Calculated properties

PET-OMAD-S+D3(BJ) (machine-learned potential) run on ScTaO4 (P-4m2), at 7.5 GPa finished: volume per atom = 9.8 Å^3/atom
DFT (PBEsol) run on InLaO3 (Imma) finished: volume per atom = 14.0 Å^3/atom; vs experiment: InLaO3 (Pnma): volume = 13.97 Å³/atom (295 K, diffraction)
SevenNet-l3i5 (machine-learned potential) run on ordered Ge0.5Si0.5O2 (F-43m) finished: volume per atom = 19.1 Å^3/atom
SevenNet-l3i5 (machine-learned potential) run on CuZn (R-3m) finished: volume per atom = 13.2 Å^3/atom; vs experiment: CuZn (Pm-3m): volume = 12.77 Å³/atom (diffraction)
revPBE run on HfNbO6Pb2 (P4/mmm), pressurized to 9 GPa finished: volume per atom = 13.6 Å^3/atom
MACE-MPA-0 (machine-learned potential) run on moissanite-6H (CSi), initial structure: P63mc finished: volume per atom = 10.6 Å^3/atom; vs experiment: volume = 10.36 Å³/atom (6-layer polytype, diffraction)
DFT (PBEsol) run on Mg3S2Se (P31m) finished: volume per atom = 23.7 Å^3/atom
DFT (PBEsol) run on Cs2HgO2 (I4/mmm) finished: volume per atom = 26.9 Å^3/atom; vs experiment: volume = 27.46 Å³/atom (diffraction)
r²SCAN+rVV10 run on GeSSe (P3m1) finished: volume per atom = 21.4 Å^3/atom
r2SCAN meta-GGA run on ordered Hf0.75Zr0.25O2 (Cmmm) finished: volume per atom = 10.7 Å^3/atom
CHGNet 0.3.0 (machine-learned potential) run on β-N4Si3, pressurized to 6 GPa finished: volume per atom = 10.3 Å^3/atom; vs experiment: N4Si3 (P63/m) at ambient pressure: volume = 10.42 Å³/atom (diffraction)
GFN1-xTB (tight binding) run on C6Si5V (P-4m2), pressurized to 7.5 GPa finished: volume per atom = 10.7 Å^3/atom
r2SCAN meta-GGA run on Ge2NiPtZr2 (P-4m2) finished: volume per atom = 18.2 Å^3/atom
SevenNet-0 (machine-learned potential) run on Cd3O6Sc2 (R3m) finished: volume per atom = 14.9 Å^3/atom
DFT (PBEsol) run on Cl2Li5PS4 (Amm2), biaxially strained by +0.5% in the (001) plane finished: volume per atom = 18.2 Å^3/atom
PET-MAD-S 1.6 (machine-learned potential) run on CGe3Si4 (P-43m) finished: volume per atom = 18.0 Å^3/atom
DFT (PBEsol) run on SnSi3C4 (Amm2), -0.8% uniaxial strain along [100] finished: volume per atom = 11.6 Å^3/atom
PBE+U run on Li3Mn4NaO8 (C2/m) finished: volume per atom = 9.9 Å^3/atom
SevenNet-l3i5 (machine-learned potential) run on PNbS4 (I-4), +2% biaxial strain in the (001) plane finished: volume per atom = 28.6 Å^3/atom
PET-OMat-S (machine-learned potential) run on AsLi2O12SbSr6 (R-3), biaxially strained by -0.8% in the (11-20) plane finished: volume per atom = 13.9 Å^3/atom
DFT (PBE) run on antifluorite K2O (Fm-3m) finished: volume per atom = 22.7 Å^3/atom; vs experiment: volume = 22.22 Å³/atom (diffraction)
PET-OMat-S (machine-learned potential) run on Bi4CaMn2Sr (P4mm) (remark: not the ground state) finished: volume per atom = 29.0 Å^3/atom
PET-MAD-S 1.6 (machine-learned potential) run on perovskite NO2SrTa, biaxially strained by +2.4% in the (001) plane finished: volume per atom = 13.5 Å^3/atom
DFT (PBE) run on As4Pd3PtSr2 (Cm), biaxially strained by -1.2% in the (001) plane finished: volume per atom = 20.4 Å^3/atom
r2SCAN meta-GGA run on Be3InPSb2 (P-6m2) finished: volume per atom = 19.8 Å^3/atom
DFT (PBE) run on VIrSi (Pnma) finished: volume per atom = 13.9 Å^3/atom
DFT (PBEsol) run on AsGaIn3N3 (Amm2) finished: volume per atom = 17.0 Å^3/atom
DFT (PBEsol) run on AuInSSe (R3m) finished: volume per atom = 20.3 Å^3/atom
DFT (PBEsol) run on HfN2V (P4/mmm), collinear AFM, moments changing sign from one (001) plane to the next finished: volume per atom = 10.2 Å^3/atom
PET-OMat-S (machine-learned potential) run on GeNiPt3Si3 (Pm) finished: volume per atom = 14.9 Å^3/atom
PET-OMat-S (machine-learned potential) run on GeNiRuSi (P2_1), ε_[010] = -1%, uniaxial finished: volume per atom = 13.0 Å^3/atom
PET-OMAD-S (machine-learned potential) run on S5TaV (I4mm) finished: volume per atom = 30.8 Å^3/atom